compound  symmetry  functional  result  measured
Zr2N2Se  #164  HSE06+D3  calculated least direct gap 2.51 eV; density 6.55 g/cm³; energy above competing phases 17 meV/atom  -
TlVO2F2  #26  HSE06  calculated least direct gap 3.48 eV; calculated band gap with spin-orbit coupling 3.39 eV  -
titanium dioxide-B  -  HSE06  calculated least direct gap 4.55 eV  TiO2 (anatase, I41/amd): smallest direct gap 3.98 eV (experiment quoted from earlier work)
RbBiCl3F  #51  HSE06  calculated least direct gap 4.32 eV  -
Cs2Ga2As2O7  Imm2  HSE06  calculated least direct gap 5.02 eV  -
Cd3PCl3  #164  HSE06  calculated least direct gap 3.06 eV  -
MgSn2F6  Fm-3m  HSE06  calculated least direct gap 4.13 eV  -
layered hexagonal MgMoN2  -  HSE06  calculated least direct gap 2.38 eV  -
Cs2SrTa2O7  #15  HSE06  calculated least direct gap 5.67 eV  -
FrLaO2  #194  HSE06  calculated least direct gap 4.13 eV; calculated band gap with spin-orbit coupling 4.03 eV; density 7.52 g/cm³; energy above competing phases -14 meV/atom  -
r-boron nitride  -  HSE06  calculated least direct gap 6.08 eV  BN (hexagonal (h-BN), P63/mmc): smallest direct gap 6.4 eV (film, 300 K, photocurrent spectroscopy)
Cs3Mn2GeCl9  #164  HSE06  calculated least direct gap 4.19 eV  -
Ba3GeN3H  #160  HSE06  calculated least direct gap 1.46 eV; density 5.17 g/cm³  -
LaBiO2Te  #107  HSE06  calculated least direct gap 1.82 eV; density 7.99 g/cm³; energy above competing phases 69 meV/atom  -
Po2O3(CO3)  #36  HSE06  calculated least direct gap 4.33 eV  -
MgAlBO4  #62  HSE06  calculated least direct gap 8.41 eV  -